{"formula": "orthorhombic NiGe", "case": "-0.75% isotropic strain within the (001) plane", "xc": "PBE", "electronic density of states near the Fermi level (within about 0.2 eV) [states/eV per atom]": 0.335, "elastic strain energy [meV atom⁻¹]": 1.114, "mean in-plane stress σ∥ (positive = tensile) [GPa]": -1.675}
{"formula": "Sb4 Sr1 Zn4 Zr1", "sg": "P2/m, #10", "xc": "revTPSS", "remark": "doubtful: it includes the strain energy of another functional's geometry", "formation energy [eV atom⁻¹]": -0.22}
{"formula": "Zr3HfO8", "sg": "P4/mmm", "case": "at 3 GPa", "xc": "r²SCAN", "volume per atom [Å^3/atom]": 10.8}
{"formula": "half-Heusler LuPtBi", "xc": "r²SCAN", "bulk modulus B [GPa]": 103}
{"formula": "LaThW2B8", "sg": "Amm2", "case": "+1.5% biaxial strain in the (001) plane, other dimensions held", "xc": "r²SCAN", "average nearest-neighbor distance [Å]": 2.073, "minimum distance from B to its nearest neighbors [Å]": 1.750, "first-shell B bond distance (max.) [Å]": 2.092}
{"formula": "In1 P1", "xc": "PET-OMat-S+D3(BJ) (machine-learned potential)", "volume per atom [Å^3/atom]": 25.6, "measured": "volume = 25.27 Å³/atom (diffraction)"}
{"formula": "Hg2 Te3 Zn1", "sg": "Imm2, #44", "case": "uniaxial [100] strain of -0.75%", "xc": "PBE", "elastic strain energy [meV atom⁻¹]": 0.265, "tension-positive uniaxial stress [GPa]": -0.313}
{"formula": "As1 Bi3 Ca2 Mg4", "sg": "Cm, #8", "case": "uniaxial [001] strain of -2.4%", "xc": "SCAN", "theoretical minimum direct energy gap [eV]": 0.655}
{"formula": "Si2 Ta1 Zr1", "sg": "Pmmm, #47", "case": "P = 4 GPa", "xc": "PBE", "electronic density of states near the Fermi level (within about 0.2 eV) [states/eV per atom]": 0.527}
{"formula": "ordered Ge0.75Si0.25O2", "sg": "P2, #3", "case": "-0.5% isotropic strain within the (001) plane", "xc": "r²SCAN", "elastic strain energy [meV atom⁻¹]": 0.859, "mean in-plane stress σ∥ (positive = tensile) [GPa]": -2.640}
{"formula": "paraelectric LiNbO3", "case": "-4.5% biaxial strain parallel to (0001), zero out-of-plane strain", "xc": "PBEsol", "elastic strain energy [meV atom⁻¹]": 58.40, "mean in-plane stress σ∥ (positive = tensile) [GPa]": -21.57}
{"formula": "Co1 Cu2 Ni3 Sn6", "sg": "P-3m1, #164", "xc": "PBEsol", "volume per atom [Å^3/atom]": 17.1}
{"formula": "As1 Sb1 Se3", "case": "two-dimensional (2D) nanosheet", "xc": "MS2", "formation energy [eV atom⁻¹]": -0.14}
{"formula": "cubic K2TeCl6", "sg": "Fm-3m", "case": "at 1 GPa", "xc": "PET-OMat-S (machine-learned potential)", "volume per atom [Å^3/atom]": 29.0, "measured": "K2TeCl6 (Fm-3m) at ambient pressure: volume = 28.96 Å³/atom (diffraction)"}
{"formula": "In1 Na1 O6 Zr2", "sg": "P4/mmm, #123", "xc": "PBEsol", "formation energy [eV atom⁻¹]": -2.42}
{"formula": "C1 Hf1 Mo1 Si1", "sg": "R3m, #160", "xc": "LDA", "electronic density of states near the Fermi level (within about 0.2 eV) [states/eV per atom]": 0.365, "Fermi velocity averaged over the Fermi surface [10⁵ m/s]": 3.374}